DFT-r2SCAN predicts that orthorhombic strontium orthostannate (space group Cmce, no. 64) has a highest mode slope of 10.6 cm-1/GPa, a highest mode Gruneisen parameter of 1.71, a least Gruneisen parameter of modes from 50 cm-1 of 0.2 and a bulk modulus of 124 GPa. Experiment gives Sr2SnO4 (I4/mmm) a bulk modulus of 122 GPa (powder, synchrotron XRD in a diamond anvil cell). DFT-r2SCAN predicts that MoPt2 (space group Immm) has a highest mode slope of 1.3 cm-1/GPa, a highest mode Gruneisen parameter of 2.16, a least Gruneisen parameter of modes from 50 cm-1 of 2.16 and a bulk modulus of 294 GPa. DFT-r2SCAN gives fresnoite (Ba<sub>2</sub>TiSi<sub>2</sub>O<sub>8</sub>) a highest mode slope of 6.7 cm-1/GPa, a highest mode Gruneisen parameter of 0.53, a least Gruneisen parameter of modes from 50 cm-1 of -0.08 and a bulk modulus of 83 GPa. In experiments on Ba2TiSi2O8 (P4bm), the bulk modulus is 77.6 GPa (fresnoite, 298 K, adiabatic). r²SCAN+rVV10 predicts that trigonal ScSiTe<sub>3</sub> (space group P-31m, no. 162) has a highest mode slope of 4.5 cm-1/GPa, a highest mode Gruneisen parameter of 0.19, a least Gruneisen parameter of modes from 50 cm-1 of -0.1 and a bulk modulus of 23 GPa. DFT-r2SCAN predicts that cubic cuprous oxide (space group Pn-3m, no. 224) has a highest mode slope of 8.4 cm-1/GPa, a highest mode Gruneisen parameter of 1.65, a least Gruneisen parameter of modes from 50 cm-1 of -1.4 and a bulk modulus of 127 GPa. When Cu2O (Pn-3m) is measured, the bulk modulus is 105 GPa. r²SCAN+rVV10 predicts that trigonal bismuth tin telluride Bi<sub>4</sub>SnTe<sub>7</sub> (space group P-3m1, no. 164) has a highest mode slope of 2.3 cm-1/GPa, a highest mode Gruneisen parameter of 0.50, a least Gruneisen parameter of modes from 50 cm-1 of 0.4 and a bulk modulus of 30 GPa. DFT-r2SCAN predicts that orthorhombic sodium calcium vanadium oxide NaCaVO<sub>4</sub> (space group Cmcm, no. 63) has a highest mode slope of 5.4 cm-1/GPa, a highest mode Gruneisen parameter of 0.47, a least Gruneisen parameter of modes from 50 cm-1 of -11.1 and a bulk modulus of 80 GPa. r²SCAN+U predicts that rhombohedral CaMn<sub>3</sub>(CO<sub>3</sub>)<sub>4</sub> (space group R32, no. 155) has a highest mode slope of 4.7 cm-1/GPa, a highest mode Gruneisen parameter of 0.32, a least Gruneisen parameter of modes from 50 cm-1 of -2.6 and a bulk modulus of 99 GPa. DFT-r2SCAN predicts that EuH2 (space group Pnma) has a highest mode slope of 21.2 cm-1/GPa, a highest mode Gruneisen parameter of 0.89, a least Gruneisen parameter of modes from 50 cm-1 of 0.49 and a bulk modulus of 45 GPa. In experiments on it, the bulk modulus is 39.9 GPa (powder, compression in helium). r²SCAN+rVV10 predicts that orthorhombic yttrium indium telluride YInTe<sub>3</sub> (space group Ama2, no. 40) has a highest mode slope of 4.4 cm-1/GPa, a highest mode Gruneisen parameter of 0.35, a least Gruneisen parameter of modes from 50 cm-1 of 0.2 and a bulk modulus of 15 GPa. DFT-r2SCAN gives monoclinic strontium scandium oxide Sr<sub>2</sub>Sc<sub>2</sub>O<sub>5</sub> (space group C2/m, no. 12) a highest mode slope of 4.4 cm-1/GPa, a highest mode Gruneisen parameter of 0.48, a least Gruneisen parameter of modes from 50 cm-1 of -1.1 and a bulk modulus of 67 GPa. DFT-r2SCAN predicts that BaCa2MgSi2O8 (space group P-3) has a highest mode slope of 5.8 cm-1/GPa, a highest mode Gruneisen parameter of 0.67, a least Gruneisen parameter of modes from 50 cm-1 of 0.39 and a bulk modulus of 115 GPa. DFT-r2SCAN predicts that A15 Cr<sub>3</sub>Ge has a highest mode slope of 8.6 cm-1/GPa, a highest mode Gruneisen parameter of 2.13, a least Gruneisen parameter of modes from 50 cm-1 of 1.29 and a bulk modulus of 70 GPa. r²SCAN+U gives RbFe3(SeO4)2(OH)6 (space group R-3m) a highest mode slope of -18.1 cm-1/GPa, a highest mode Gruneisen parameter of -0.22, a least Gruneisen parameter of modes from 50 cm-1 of -1.9 and a bulk modulus of 44 GPa. DFT-r2SCAN predicts that cubic intermetallic Ni<sub>2</sub>TiIn (space group Fm-3m, no. 225) has a highest mode slope of 2.9 cm-1/GPa, a highest mode Gruneisen parameter of 2.10, a least Gruneisen parameter of modes from 50 cm-1 of 1.94 and a bulk modulus of 164 GPa. r²SCAN+rVV10 predicts that tetragonal Cu<sub>2</sub>BeSiTe<sub>4</sub> (space group I-42m, no. 121) has a highest mode slope of 11.2 cm-1/GPa, a highest mode Gruneisen parameter of 1.48, a least Gruneisen parameter of modes from 50 cm-1 of -1.0 and a bulk modulus of 62 GPa. DFT-r2SCAN predicts that cubic intermetallic TiW<sub>3</sub> (space group Fm-3m, no. 225) has a highest mode slope of 1.7 cm-1/GPa, a highest mode Gruneisen parameter of 1.53, a least Gruneisen parameter of modes from 50 cm-1 of 1.53 and a bulk modulus of 262 GPa. DFT-r2SCAN gives tetragonal europium nickel arsenide EuNi<sub>2</sub>As<sub>2</sub> (space group I4/mmm, no. 139) a highest mode slope of 4.3 cm-1/GPa, a highest mode Gruneisen parameter of 1.54, a least Gruneisen parameter of modes from 50 cm-1 of 1.22 and a bulk modulus of 86 GPa. DFT-r2SCAN gives tetragonal Be<sub>2</sub>SnGeP<sub>4</sub> (space group I-4, no. 82) a highest mode slope of 12.6 cm-1/GPa, a highest mode Gruneisen parameter of 1.78, a least Gruneisen parameter of modes from 50 cm-1 of -0.5 and a bulk modulus of 84 GPa. r²SCAN+rVV10 gives Sr5Sb3 (space group P63/mcm) a highest mode slope of 5.5 cm-1/GPa, a highest mode Gruneisen parameter of 1.10, a least Gruneisen parameter of modes from 50 cm-1 of 0.1 and a bulk modulus of 32 GPa. DFT-r2SCAN gives monoclinic BeSnAsP (space group Cc, no. 9) a highest mode slope of 13.9 cm-1/GPa, a highest mode Gruneisen parameter of 1.82, a least Gruneisen parameter of modes from 50 cm-1 of -0.6 and a bulk modulus of 73 GPa. DFT-r2SCAN gives Pb2ZrTiO6 (space group Cm) a highest mode slope of 6.8 cm-1/GPa, a highest mode Gruneisen parameter of 1.07 and a bulk modulus of 112 GPa. In experiments on PbZr0.5Ti0.5O3 (alloy), the bulk modulus is 76 GPa (ceramic, sample possibly porous). DFT-r2SCAN predicts that Ruddlesden–Popper bilayer strontium ruthenate (space group Ccce, no. 68) has a highest mode slope of 8.8 cm-1/GPa, a highest mode Gruneisen parameter of 2.12, a least Gruneisen parameter of modes from 50 cm-1 of 0.61 and a bulk modulus of 155 GPa. DFT-r2SCAN predicts that tetragonal Cu<sub>2</sub>AlBSe<sub>4</sub> (space group I-4, no. 82) has a highest mode slope of 8.6 cm-1/GPa, a highest mode Gruneisen parameter of 1.32, a least Gruneisen parameter of modes from 50 cm-1 of -0.4 and a bulk modulus of 83 GPa.